{"compound": "Ag₂Al₂SO₃", "space_group": "C2, No. 5", "method": "PBEsol", "transverse elastic wave velocity in the polycrystal [km/s]": 2.211, "θ_D^el [K]": 306.1}
{"compound": "Sc₂GeSe₄", "space_group": "R3m, No. 160", "system": "Liᵢ⁰ center, 28-atom cell, from the pure elements", "method": "r²SCAN", "remark": "doubtful: it includes the strain energy of another functional's geometry", "defect formation enthalpy ΔH_f [eV]": -1.61}
{"compound": "Ca₂LaSbO₆", "space_group": "P2₁/c, No. 14", "system": "(001) facet, 4.1 Å film", "method": "PBEsol+D3", "electron affinity [eV]": 1.56}
{"compound": "ordered Cd₀.₆Hg₀.₄Se₀.₄Te₀.₆", "space_group": "Cm, No. 8", "method": "r²SCAN+SOC", "remark": "doubtful: it includes the strain energy of another functional's geometry", "ΔH_f [eV per atom]": -0.46}
{"compound": "BaIrNiCu", "space_group": "R3m, No. 160", "system": "Co(Ir) center, 1 in 8", "method": "r²SCAN+rVV10", "substitutional energy [eV]": 0.74}
{"compound": "wurtzite magnesium telluride", "space_group": "P6₃mc, No. 186", "system": "Pd(Mg) center, 1 in 36", "method": "SCAN+rVV10", "computed maximum bandgap in the neighbourhood of the Fermi energy [eV]": 1.897, "computed energy separation between the highest filled and lowest empty states [eV]": 0.000, "measured": "undoped MgTe (β, wurtzite, P63mc): band gap = 3.49 eV (direct)"}
{"compound": "HfNH", "space_group": "F-43m, No. 216", "system": "(110) facet, 8.7 Å film", "method": "PBEsol", "electron affinity [eV]": 2.88}
{"compound": "V₆WO₁₂", "space_group": "R-3, No. 148", "method": "HSE06", "density of states within about 0.4 eV of the Fermi energy [states/eV per atom]": 0.004, "largest single-site spin moment (m_max) [μ_B]": 1.646}
{"compound": "FePTe", "space_group": "P21/c", "system": "(001) surface, 13.7 Å film", "method": "LDA", "computed E_g [eV]": 0.00}
{"compound": "TiPo", "space_group": "P6₃/mmc, No. 194", "system": "(10-10) facet, 12.9 Å film", "method": "HSE06", "work function Φ [eV]": 3.92}
{"compound": "AgGaBr₂I₂", "space_group": "P1, No. 1", "system": "Ga(Br)⁰ center (site 1 of 2), 30-atom cell", "method": "RS-DDH+SOC", "computed maximum bandgap in the neighbourhood of the Fermi energy [eV]": 3.584, "computed energy separation between the highest filled and lowest empty states [eV]": 3.584}
{"compound": "Fr₂MgF₄", "space_group": "I4/mmm, No. 139", "method": "HSE06", "a [Å]": 4.255, "c lattice constant [Å]": 15.50, "D_calc [g cm⁻³]": 6.465, "⟨d_NN⟩ [Å]": 2.311, "smallest interatomic separation [Å]": 1.958}
{"compound": "ordered Ba₀.₅Sr₁.₅ZrS₂Te₂", "space_group": "Amm2, No. 38", "method": "PET-OMat-S+D3(BJ) (machine-learned potential)", "cell volume per atom [Å³/atom]": 29.4}
{"compound": "Cr₂GaSe₄", "space_group": "Fd-3m, No. 227", "system": "Arᵢ⁰ center, 28-atom cell", "method": "vdW-DF2", "density of states within about 0.4 eV of the Fermi energy [states/eV per atom]": 0.298, "spin polarization around the Fermi energy [%]": 9.01, "total spin moment m_s of the cell [μ_B]": 24.36, "largest single-site spin moment (m_max) [μ_B]": 3.024}
{"compound": "Ti₆PtGe₂", "space_group": "P-62m, No. 189", "method": "r²SCAN", "a [Å]": 7.197, "c lattice constant [Å]": 3.292}
{"compound": "Ca₂LaBiO₆", "space_group": "R-3, No. 148", "system": "(11-20) facet, 6.0 Å film", "method": "r²SCAN", "surface formation energy [J/m2]": 1.02}
{"compound": "Ni₈Sn₂Sb", "space_group": "Immm, No. 71", "system": "V(Ni)⁰ center (10-fold site), 33-atom cell", "method": "LDA", "density of states within about 0.4 eV of the Fermi energy [states/eV per atom]": 0.790}
{"compound": "LaCuIn", "space_group": "P-62m, No. 189", "system": "(10-10) facet, 19.3 Å film", "method": "HSE06", "work function Φ [eV]": 2.79}
{"compound": "SrAu₂P", "space_group": "I-4m2, No. 119", "method": "BEEF-vdW", "remark": "without LO-TO splitting", "highest-frequency Γ mode without LO–TO splitting [cm^-1]": 280}
{"compound": "Pd2In3", "space_group": "P-3m1", "method": "r²SCAN", "ΔH_f [eV per atom]": -0.55, "measured": "formation enthalpy = -276.2 kJ/mol (powder, 320 K, liquid-tin solution calorimetry)"}
{"compound": "MgYPt₄Al₂", "system": "slab model of the (11-20) surface, about 9 Å thick (on the ordered crystal's own axes), with Zn for the outermost Mg", "method": "r²SCAN", "density of states within about 0.2 eV of the Fermi energy [states/eV per atom]": 0.413}
{"compound": "ordered InAs₀.₂₅Sb₀.₇₅", "space_group": "I-42m, No. 121", "method": "r²SCAN", "a [Å]": 6.446, "c lattice constant [Å]": 12.88}
{"compound": "In3GaAsSb3", "space_group": "R3m", "system": "(11-20) surface, 6.7 Å film", "method": "HSE06", "computed E_g [eV]": 0.69}
{"compound": "NbW₄", "space_group": "C2/m, No. 12", "system": "(110) facet, 12.7 Å film", "method": "r²SCAN", "work function Φ [eV]": 4.46}
{"compound": "BeTl2SiTe4", "space_group": "I-42m", "method": "PBEsol", "ΔH_f [eV per atom]": -0.21}
{"compound": "Ti₂Mo₃", "space_group": "R-3m, No. 166", "method": "rVV10", "remark": "doubtful: it includes the strain energy of another functional's geometry", "ΔH_f [eV per atom]": -0.13}
{"compound": "Rh5Al", "space_group": "Cmmm", "system": "(100) surface, 11.3 Å film", "method": "LDA", "remark": "doubtful: it includes the strain energy of another functional's geometry", "surface formation energy [J/m2]": 2.80}
{"compound": "GaBNP", "system": "sheet", "method": "PBEsol+D3", "electron affinity [eV]": 4.08}
{"compound": "Ag3Cu", "space_group": "P4/nmm", "system": "(101) surface, 8.4 Å film", "method": "vdW-DF-C09", "computed E_g [eV]": 0.00}
{"compound": "HfTiGe", "space_group": "I4/mmm", "method": "PBEsol", "bulk modulus B [GPa]": 141}
{"compound": "Cs₂IrPdO₆", "space_group": "P-3m1, No. 164", "system": "Pdᵢ⁰ center, 30-atom cell, from the pure elements", "method": "PBEsol", "remark": "not the ground state; doubtful", "defect formation enthalpy ΔH_f [eV]": 0.92}
{"compound": "4H-germanium", "system": "(10-11) facet, 10.9 Å film, hydrogen-capped", "method": "PBEsol", "ionisation energy [eV]": 4.39}